Within PET-OMat-S (machine-learned potential), NbRu2 (space group Fd-3m, #227) is found to have a bulk modulus B of 249 GPa.
beta-MgCl2 (space group P-3m1, #164) was studied in PBE+D3(BJ), where its bulk modulus B equals 22 GPa.
Mn5Pd (space group P-3m1) was studied in MACE-MPA-0 (machine-learned potential), where its bulk modulus B equals 109 GPa.
fluorite-type YH2 was studied in DFT (LDA), where its bulk modulus B equals 92 GPa. As measured, it has a bulk modulus of 85.34 GPa (polycrystal, resonant ultrasound spectroscopy).
AgTl (space group P4/mmm, #123) was studied in PET-OMat-S (machine-learned potential) (remark: doubtful: it relaxed to a cell whose proportions differ from the given one's by over 8%), where its bulk modulus B equals 34 GPa.
Ge7C (space group P-43m, #215) was studied in GFN1-xTB (tight binding), where its bulk modulus B equals 84 GPa.
Ni4N (space group Pm-3m) was studied in PET-OMat-S (machine-learned potential), where its bulk modulus B equals 201 GPa.
Hg6S5Se (space group P3m1) was studied in Stillinger-Weber (force field), where its bulk modulus B equals 65 GPa.
ZrVMn (space group Imma) was studied in MACE-MPA-0 (machine-learned potential), where its bulk modulus B equals 172 GPa.
Within PET-OMAD-S+D3(BJ) (machine-learned potential), NaInTe2 (space group I4/mcm, #140) is found to have a bulk modulus B of 30 GPa.
B2NAs (space group P-4m2, #115) was studied in GFN1-xTB (tight binding), where its bulk modulus B equals 219 GPa.
Mg5Zn2O7 (space group C2/m) was studied in rigid-ion Morse (force field), where its bulk modulus B equals 174 GPa.
Fe2CoPd2Ni3 (space group Pmm2, #25) was studied in PET-OMat-S (machine-learned potential), where its bulk modulus B equals 134 GPa.
MgIn3 (space group Pm-3m, #221) (with the lattice vectors of NaIn3) was studied in MACE-MPA-0 (machine-learned potential), where its bulk modulus B equals 25 GPa.
SiGe (space group Imm2, #44) was studied in Tersoff (force field), where its bulk modulus B equals 86 GPa.
Pb4SSe3 (space group Pmmm, #47) was studied in PET-MAD-S 1.6 (machine-learned potential), where its bulk modulus B equals 49 GPa.